- CuAlS2 (space group P63/mmc): GGA-PBEsol (remark: without LO-TO splitting) highest-frequency Γ mode without LO–TO splitting 498 1/cm; vs measured: CuAlS2 (I-42d): highest zone-centre phonon = 446 cm⁻¹ (single crystal, 300 K, Raman scattering)
- CaPd2Si2 (space group I4/mmm): GGA-PBEsol (remark: without LO-TO splitting) highest-frequency Γ mode without LO–TO splitting 399 1/cm